Formula  Space group  Case  Method  Remark  Result  observed
SrAu2GeTe4  I222  -  DFT-LDA  -  ΔEf -0.42 eV per atom  -
In1 P1 Se1 Zn1  #160  -  DFT (r2SCAN)  -  Debye temperature from elastic constants 287.9 K  -
CrCo2CuN (chromium cobalt copper nitride)  #123  -  PBEsol+SOC  -  calculated band-gap energy 0.00 eV  -
Ta6VCrMn8 intermetallic  #139  -  DFT (PBEsol)  -  calculated band-gap energy 0.00 eV  -
TaTiCo3Cu intermetallic  #160  -  r2SCAN+SOC  -  mean atomic volume 12.4 Å³ per atom  -
In2Ga2AlSb5 (indium gallium aluminum antimonide)  #20  +1% (001) biaxial strain, out-of-plane dimension fixed  SCAN0  -  calculated Eg^dir 1.024 eV  -
Hf2VS6 (hafnium vanadium sulfide)  #148  (0001) in-plane biaxial strain of +1.5%  r2SCAN+D3(BJ)  -  average DOS within approximately ±0.2 eV of the Fermi level 0.382 states/eV per atom; electron spin polarization in an energy window around EF 90.24 %; highest spin moment of any atom 1.239 μB  -
bcc Pd  -  -  HSEsol  -  average DOS within approximately ±0.2 eV of the Fermi level 0.911 states/eV per atom; mean magnitude of the group velocity on the Fermi surface 6.966 10⁵ m/s  -
HfMo2S8 (hafnium molybdenum sulfide)  #164  -  r2SCAN+D3(BJ)  -  calculated band-gap energy 0.77 eV  -
Nb4W5Co intermetallic  #123  -  DFT (r2SCAN)  -  mean atomic volume 16.2 Å³ per atom  -
Cl1 F1 Na1  #139  (110) in-plane biaxial strain of -0.8%  DFT (PBEsol)  -  directionally averaged hole effective mass (harmonic mean) 1.722 m_e; strain energy 0.580 meV/atom; direction-averaged in-plane stress σip (positive for tension) -0.484 GPa  -
LiLuRhSb (lithium lutetium rhodium antimonide)  #216  -  hybrid DFT (HSE06)  -  conduction-band effective mass 0.29 m_e  -
Ti2CrIr2CuGa2  P-4m2  +1% uniaxial strain along [100]  DFT (r2SCAN)  -  calculated band-gap energy 0.00 eV  -
C20H17N3O3  P1  at 2 GPa  rVV10  -  calculated band-gap energy 2.83 eV  -
NbSi2 (niobium silicide)  #63  -  OFR2  -  average DOS within approximately ±0.2 eV of the Fermi level 0.403 states/eV per atom  -
AlB2-type MnB2  -  [1-100], [0001] shear strain component = +3.38%  MACE-MPA-0 (machine-learned potential)  -  strain energy 4.883 meV/atom; shearing stress (τ) 6.466 GPa  -
V2WCr2  R-3m  -  DFT (r2SCAN)  -  C33 319.5 GPa; C44 116.5 GPa; Poisson's ratio from the Hill-averaged bulk and shear moduli 0.341; polycrystalline longitudinal elastic wave velocity vl 6.042 km s⁻¹; polycrystalline shear wave velocity 2.967 km s⁻¹; Debye temperature from elastic constants 422.2 K  -
Ba4AsTe3  Pm-3m  on the lattice of Ba4AsSe3  MS2  -  average DOS within approximately ±0.2 eV of the Fermi level 0.539 states/eV per atom  -
Al2 As3 Ga2 Sb1  #160  -  MS-B86bl  -  mean atomic volume 25.0 Å³ per atom  -
TiIrCoCu intermetallic  #216  -  MS-PBEl  -  mean atomic volume 13.1 Å³ per atom  -
Zr4Pd5In intermetallic  #123  ε_[110] = +2%, uniaxial  DFT (r2SCAN)  -  average strain perpendicular to the loading direction -0.824 %  -
TiSe2 (titanium selenide)  #166  -  r2SCAN+D3(BJ)  -  mean atomic volume 23.9 Å³ per atom  TiSe2 (P-3m1): volume 21.80 Å³/atom (diffraction)
Mg3Y3Au2Cu intermetallic  #189  -  DFT-LDA  -  calculated band-gap energy 0.00 eV  -
Ca1 O6 P1 Pd1  #149  -  BLYP  doubtful: the average over energy may be far from the value at the Fermi level itself, and can even change the other way  average DOS within approximately ±0.2 eV of the Fermi level 0.728 states/eV per atom  -